DFT results

At the PET-OMat-S (machine-learned potential) level, Mo3WN2 (space group Pmm2) (-1% uniaxial strain along [001]) shows a volume of 12 Å³ per atom.
According to HSE, In2 La1 Mg2 Y1 Zn4 (space group C222) has a volume of 22 Å³ per atom.
According to HSEsol, Ir5 Re1 (space group Cmmm) has a volume of 14 Å³ per atom.
According to GGA-PBEsol, Sr1 Zn2 (space group P4/nmm) has a volume of 24 Å³ per atom. In experiments on Sr1 Zn2 (Imma), the volume is 24.28 Å³/atom (diffraction).
At the B3LYP level, As1 Ba4 I1 Se2 (space group P2/m) shows a volume of 41 Å³ per atom.
At the r²SCAN level, Ti3CuAl2 (space group P2/m) shows a volume of 15 Å³ per atom.
According to GGA-PBEsol, Os1 P4 Si4 (space group P1) (under uniaxial strain of -1.5% in the [010] direction) has a volume of 17 Å³ per atom.
At the r²SCAN level, Ga1 H1 Na1 Sb1 (space group P3m1) shows a volume of 22 Å³ per atom.
According to SevenNet-0 (machine-learned potential), Ce1 Ir1 Si3 (space group I4mm) has a volume of 18 Å³ per atom.
According to GGA-PBEsol, Al1 Cd1 Ga1 S1 Te3 (space group P1) has a volume of 29 Å³ per atom.
According to GGA-PBEsol, W2Ta2C3 (space group C2/m) has a volume of 12 Å³ per atom.
At the PET-OMat-S (machine-learned potential) level, Al3 P1 Sb2 (space group Imm2) (under biaxial strain of +3% in the (001) plane) shows a volume of 27 Å³ per atom.
According to MS-PBEl, cubic LaH2 (under biaxial strain of +2% in the (110) plane) has a volume of 16 Å³ per atom. As measured, unstrained LaH2 (Fm-3m) has a volume of 15.09 Å³/atom (diffraction).
According to GFN1-xTB (tight binding), GaAl3PAs3 (space group Amm2) (-3% biaxial strain in the (001) plane) has a volume of 21 Å³ per atom.
At the PET-OMat-S (machine-learned potential) level, ordered InAl0.5Ga0.5BSb3 (space group P1) shows a volume of 28 Å³ per atom.
According to GGA-PBEsol, Hf2N2O (space group I4/mmm) has a volume of 17 Å³ per atom.
According to GGA-PBEsol, Ba1 Cu2 Se2 Si1 Te2 (space group C2) has a volume of 26 Å³ per atom.
According to HSE, Mg1 Rh1 Zr2 (space group P4mm) (under 4.5 GPa pressure) has a volume of 19 Å³ per atom.
At the r²SCAN+D4+SOC level, ordered Hg0.25Mg0.25Zn0.5Se0.25Te0.75 (space group Pm) shows a volume of 29 Å³ per atom.
At the MACE-MPA-0 (machine-learned potential) level, C1 Mo1 Ru1 V1 (space group P-3m1) shows a volume of 12 Å³ per atom.
At the GGA-PBEsol level, ordered Mg0.5Zn0.5O (space group P6_3mc) (under 3 GPa pressure) shows a volume of 12 Å³ per atom.
At the GGA-PBEsol level, GaAl3N4 (space group C2/m) (-2% biaxial strain in the (001) plane) shows a volume of 8 Å³ per atom.
According to LDA, Ca1 P1 Zn1 (space group C2/m) has a volume of 20 Å³ per atom.
At the SevenNet-l3i5 (machine-learned potential) level, ordered W0.75Mo0.25 (space group Ama2) shows a volume of 16 Å³ per atom.